Formula  Space group  System  Functional  Remark  Result  lab value
KRbFBr  Pmmm  external pressure of 3 GPa  DFT-PBEsol  -  lattice constant a 3.670 Å; cell length b 4.828 Å; unit cell dimension c 5.354 Å; mass density 3.912 g/cm^3; average distance from each atom to its closest neighbor 3.032 Å; shortest K–neighbor distance in the first coordination shell 3.032 Å  -
ordered Hf0.5Ti0.5O2  Pc  -1.5% axial strain in the [001] direction  DFT-r2SCAN  -  lattice constant a 4.860 Å; cell length b 5.339 Å; unit cell dimension c 4.920 Å; mass density 7.578 g/cm^3; average distance from each atom to its closest neighbor 1.918 Å; shortest Hf–neighbor distance in the first coordination shell 2.040 Å  unstrained Hf0.5Ti0.5O2 (Pbcn): density 7.21 g/cm³
B12GeC2  Cm  +1.2% axial strain in the [001] direction  DFT-PBEsol  -  lattice constant a 8.904 Å; cell length b 5.689 Å; unit cell dimension c 5.644 Å; mass density 3.106 g/cm^3; average distance from each atom to its closest neighbor 1.660 Å; shortest Ge–neighbor distance in the first coordination shell 1.995 Å  -
Mg4PbP2As2  P4/mmm  -  DFT-r2SCAN  -  lattice constant a 4.395 Å; unit cell dimension c 11.43 Å; mass density 3.881 g/cm^3; average distance from each atom to its closest neighbor 2.623 Å  -
SnGeSi  P3m1  -  DFT-r2SCAN  -  lattice constant a 4.173 Å; unit cell dimension c 10.24 Å; mass density 4.717 g/cm^3; average distance from each atom to its closest neighbor 2.516 Å; shortest Ge–neighbor distance in the first coordination shell 2.409 Å; distance from germanium to the furthest atom in its first coordination sphere 2.638 Å  -
TaMoRhCo  Pmmm  at 7.5 GPa  DFT-PBE  -  lattice constant a 3.787 Å; cell length b 3.832 Å; unit cell dimension c 3.876 Å; mass density 12.96 g/cm^3; average distance from each atom to its closest neighbor 2.694 Å  -
Sc5InN6  C2/m  biaxially strained by -1% in the (100) plane  DFT-PBEsol  -  lattice constant a 10.55 Å; cell length b 3.155 Å; unit cell dimension c 8.913 Å; mass density 5.231 g/cm^3; average distance from each atom to its closest neighbor 2.200 Å; shortest Sc–neighbor distance in the first coordination shell 2.170 Å  -
AuSn8Sb  C222  -  DFT-PBEsol  -  lattice constant a 6.435 Å; cell length b 12.00 Å; unit cell dimension c 6.907 Å; mass density 7.900 g/cm^3; average distance from each atom to its closest neighbor 2.903 Å  -
Sb2CO  P-6m2  external pressure of 15 GPa  DFT-PBEsol  -  lattice constant a 3.165 Å; unit cell dimension c 6.309 Å; mass density 8.240 g/cm^3; average distance from each atom to its closest neighbor 2.388 Å; ⟨dNN⟩ (Sb site, 6-fold coordination) 2.415 Å  -
HfZr2TiO8  P-42m  biaxially strained by +0.75% in the (001) plane  DFT-PBE  -  lattice constant a 5.139 Å; unit cell dimension c 5.060 Å; mass density 6.670 g/cm^3; average distance from each atom to its closest neighbor 2.003 Å; shortest Ti–neighbor distance in the first coordination shell 1.872 Å; distance from titanium to the furthest atom in its first coordination sphere 1.872 Å  -
Ba2CaOsO6  Fm-3m  biaxially strained by +1% in the (111) plane  DFT-PBEsol  not the ground state  lattice constant a 8.352 Å; mass density 6.853 g/cm^3; average distance from each atom to its closest neighbor 2.156 Å; shortest Ba–neighbor distance in the first coordination shell 2.912 Å; distance from barium to the furthest atom in its first coordination sphere 2.976 Å; strain perpendicular to the (111) plane -0.931 %  unstrained Ba2CaOsO6 (double perovskite, Fm-3m): a = 8.319 Å
BaPbZr2O6  Pmm2  biaxially strained by -1% in the (001) plane  DFT-PBEsol  -  lattice constant a 4.123 Å; cell length b 8.241 Å; unit cell dimension c 4.238 Å; mass density 7.183 g/cm^3; average distance from each atom to its closest neighbor 2.167 Å; shortest Ba–neighbor distance in the first coordination shell 2.825 Å  -
ordered TaAs0.5P0.5  Imm2  biaxially strained by -0.8% in the (100) plane  DFT-PBEsol  -  lattice constant a 3.374 Å; cell length b 3.363 Å; unit cell dimension c 11.36 Å; mass density 12.05 g/cm^3; average distance from each atom to its closest neighbor 2.532 Å; shortest Ta–neighbor distance in the first coordination shell 2.504 Å  -
CrTeO6  P4mm  -  DFT-PBEsol  -  lattice constant a 5.167 Å; unit cell dimension c 3.861 Å; mass density 4.441 g/cm^3; average distance from each atom to its closest neighbor 1.765 Å; shortest Cr–neighbor distance in the first coordination shell 1.566 Å; distance from chromium to the furthest atom in its first coordination sphere 1.566 Å  -
Na3Ag3FeO4  P63mc  -  PBE+U  -  lattice constant a 9.117 Å; unit cell dimension c 5.456 Å  -
Be15Dy6Mn8  R3m  -  DFT-PBE  -  lattice constant a 8.196 Å; unit cell dimension c 20.00 Å  -
chalcopyrite-type NaPN2  -  -  DFT-PBEsol  -  lattice constant a 4.967 Å; unit cell dimension c 7.011 Å; mass density 3.148 g/cm^3; average distance from each atom to its closest neighbor 1.833 Å; shortest P–neighbor distance in the first coordination shell 1.644 Å; distance from phosphorus to the furthest atom in its first coordination sphere 1.644 Å  a = 4.972, c = 6.976 Å (quoted from Landskron et al.)
EuTl4Te3  I4/mcm  -  PBE+U  -  lattice constant a 9.035 Å; unit cell dimension c 13.51 Å  -
Ti3CoPd2Ge3  Amm2  -  DFT-PBE  -  lattice constant a 3.732 Å; cell length b 11.46 Å; unit cell dimension c 6.384 Å; mass density 7.703 g/cm^3; average distance from each atom to its closest neighbor 2.495 Å  -
SbGaSe2Te  R3m  -  PBE+D3(BJ)  -  lattice constant a 4.000 Å; unit cell dimension c 27.76 Å; mass density 6.176 g/cm^3; average distance from each atom to its closest neighbor 2.763 Å  -
GeBi3SbTe7  P3m1  biaxially strained by -1.5% in the (0001) plane  rev-vdW-DF2  -  lattice constant a 4.302 Å; unit cell dimension c 24.25 Å; mass density 7.324 g/cm^3; average distance from each atom to its closest neighbor 3.054 Å; shortest Ge–neighbor distance in the first coordination shell 2.992 Å; distance from germanium to the furthest atom in its first coordination sphere 3.000 Å  -
ordered Sn0.5Ge0.25Si0.25  Pmm2  biaxially strained by -0.5% in the (001) plane  DFT (LDA)  -  lattice constant a 4.171 Å; cell length b 4.224 Å; unit cell dimension c 6.057 Å; mass density 5.263 g/cm^3; average distance from each atom to its closest neighbor 2.522 Å; shortest Sn–neighbor distance in the first coordination shell 2.570 Å  -
Sr3Nb2TiO9  P-3m1  +1.5% uniaxial strain along [0001]  DFT-PBEsol  -  lattice constant a 5.598 Å; unit cell dimension c 6.999 Å; mass density 5.599 g/cm^3; average distance from each atom to its closest neighbor 2.149 Å; shortest O–neighbor distance in the first coordination shell 1.976 Å; distance from oxygen to the furthest atom in its first coordination sphere 2.012 Å  -
Ba2Sn  Pnma  +4.5% axial strain in the [001] direction  DFT-PBE  -  lattice constant a 8.680 Å; cell length b 5.627 Å; unit cell dimension c 11.20 Å; mass density 4.778 g/cm^3; average distance from each atom to its closest neighbor 3.625 Å; shortest Ba–neighbor distance in the first coordination shell 3.583 Å  -
K3BiNb2O9  P4mm  biaxially strained by +3.6% in the (001) plane  DFT-PBE  -  lattice constant a 4.249 Å; unit cell dimension c 12.25 Å; mass density 4.927 g/cm^3; average distance from each atom to its closest neighbor 2.220 Å; shortest Nb–neighbor distance in the first coordination shell 1.915 Å; distance from niobium to the furthest atom in its first coordination sphere 2.125 Å  -
InBSb2  R3m  -  DFT-r2SCAN  -  lattice constant a 4.144 Å; unit cell dimension c 21.20 Å; mass density 5.832 g/cm^3; average distance from each atom to its closest neighbor 2.441 Å; shortest In–neighbor distance in the first coordination shell 2.722 Å; distance from indium to the furthest atom in its first coordination sphere 2.811 Å  -
LiSc  P4/nmm  P4/nmm order with 17% unlike pairs  DFT-PBEsol  -  lattice constant a 3.164 Å; unit cell dimension c 17.58 Å; mass density 1.959 g/cm^3; average distance from each atom to its closest neighbor 3.085 Å  -
Fe3Co2Ni2  Cm  biaxially strained by +1.5% in the (010) plane  DFT-PBEsol  -  lattice constant a 8.519 Å; cell length b 3.912 Å; unit cell dimension c 4.677 Å; mass density 8.630 g/cm^3; average distance from each atom to its closest neighbor 2.384 Å; shortest Ni–neighbor distance in the first coordination shell 2.378 Å  -
MnFePdNi5  Amm2  biaxially strained by -1.5% in the (001) plane  DFT-PBE  -  lattice constant a 3.558 Å; cell length b 7.133 Å; unit cell dimension c 7.399 Å; mass density 9.032 g/cm^3; average distance from each atom to its closest neighbor 2.491 Å; shortest Ni–neighbor distance in the first coordination shell 2.468 Å  -
Zr2Ti2CN3  R-3m  -  DFT-r2SCAN  -  lattice constant a 3.146 Å; unit cell dimension c 30.80 Å; mass density 6.267 g/cm^3; average distance from each atom to its closest neighbor 2.213 Å; shortest C–neighbor distance in the first coordination shell 2.170 Å; distance from carbon to the furthest atom in its first coordination sphere 2.170 Å  -
Nb2Se5  I4/mmm  -  DFT-PBE  -  lattice constant a 6.833 Å; unit cell dimension c 12.02 Å; mass density 3.437 g/cm^3; average distance from each atom to its closest neighbor 2.453 Å; shortest Se–neighbor distance in the first coordination shell 2.404 Å; distance from selenium to the furthest atom in its first coordination sphere 2.489 Å  -
YSc3AlN5  Imm2  biaxially strained by +1.2% in the (010) plane  DFT-r2SCAN  -  lattice constant a 3.201 Å; cell length b 4.556 Å; unit cell dimension c 16.08 Å; mass density 4.542 g/cm^3; average distance from each atom to its closest neighbor 2.211 Å; shortest Y–neighbor distance in the first coordination shell 2.279 Å  -